Simulation summary

With DFT-LDA, we obtain for B$_{2}$PSb in R3m a theoretical smallest direct gap of 1.242 eV.
With AM05, we obtain for TaLi$_{7}$O$_{6}$ in R3 a theoretical smallest direct gap of 4.679 eV.
Calculations on Sr2SnI6 in C2/m (+1.5% biaxial strain in the (001) plane) with r2SCAN50 yield a theoretical smallest direct gap of 5.293 eV.
With r2SCAN+D3(BJ)-ATM, we obtain for BaHSBr in P6$_{3}$mc a theoretical smallest direct gap of 4.252 eV.
With r2SCAN meta-GGA, we obtain for Lu2CN2O2 in P-3m1 a theoretical smallest direct gap of 4.292 eV.
With HSE06 hybrid DFT, we obtain for Al$_{2}$InP$_{2}$Sb in I$\bar{4}$m2 a theoretical smallest direct gap of 1.639 eV.
With HSE06 hybrid DFT, we obtain for CaRbCsI$_{4}$ in I4mm a theoretical smallest direct gap of 4.820 eV.
With HSE06 hybrid DFT, we obtain for Mg$_{4}$KAs$_{3}$ in P4/mmm a theoretical smallest direct gap of 1.823 eV.
Calculations on SnLiRbCl$_{6}$ in P312 (biaxially strained by +0.8% in the (0001) plane) with r2SCAN meta-GGA yield a theoretical smallest direct gap of 3.603 eV.
With HSEsol, we obtain for HfZrO$_{4}$ (HZO) in Pmn2$_{1}$ a theoretical smallest direct gap of 4.560 eV.
Calculations on SnRhHfLi in F$\bar{4}$3m with DD-r2SCANH yield a theoretical smallest direct gap of 2.287 eV.
Calculations on ZnFr$_{2}$H$_{4}$ in I4/mmm with HSE06 hybrid DFT yield a theoretical smallest direct gap of 2.408 eV and a directionally averaged hole effective mass (harmonic mean) of 1.091 m_e.
Calculations on SrSiTeO6 in P-6c2 with r2SCAN+D3(BJ)-ATM yield a theoretical smallest direct gap of 4.484 eV.
With AM05, we obtain for CaWO$_{4}$ (calcium tungstate) in P2/c (+1.6% (100) biaxial strain, out-of-plane dimension fixed) a theoretical smallest direct gap of 3.406 eV.
Calculations on Cd$_{3}$MgS$_{2}$Te$_{2}$ in Pm (fixed MgZn$_{3}$S$_{2}$Te$_{2}$ cell) with mBJ yield a theoretical smallest direct gap of 2.070 eV.
Calculations on TiSiO4 in Cmmm with DD-RSH-CAM yield a theoretical smallest direct gap of 3.695 eV.
With HSE06+D3(BJ), we obtain for SO$_{3}$ (sulfur trioxide) in P2$_{1}$/c (biaxially strained by +3% in the (010) plane) a theoretical smallest direct gap of 7.846 eV.
With HISS, we obtain for InGaSSe2 in Cc (-1% biaxial strain in the (010) plane) a theoretical smallest direct gap of 2.534 eV.
Calculations on LiBSiS$_{4}$ in I$\bar{4}$ with GGA-PBEsol yield a theoretical smallest direct gap of 2.901 eV.
Calculations on AuBS$_{2}$ in I$\bar{4}$2d with GGA-PBEsol yield a theoretical smallest direct gap of 1.647 eV.
Experimentally, Pb4SnSe4Te (alloy, Fm-3m) has a band gap of 0.14 eV (300 K, handbook value). Calculations on Pb$_{4}$SnSe$_{4}$Te in R3m with N12 yield a theoretical smallest direct gap of 0.290 eV.
Calculations on Rb2Li2GeO4 in C2/m (on the lattice of Rb2Li2PbO4) with HSE06 hybrid DFT yield a theoretical smallest direct gap of 3.437 eV.
With GGA-PBEsol, we obtain for Ag$_{2}$MgGeS$_{4}$ in P$\bar{4}$2m (fixed MgAg$_{2}$SnS$_{4}$ cell) a theoretical smallest direct gap of 0.515 eV.
With WC, we obtain for PbK$_{2}$Se$_{2}$O$_{8}$ in R$\bar{3}$m a theoretical smallest direct gap of 4.025 eV.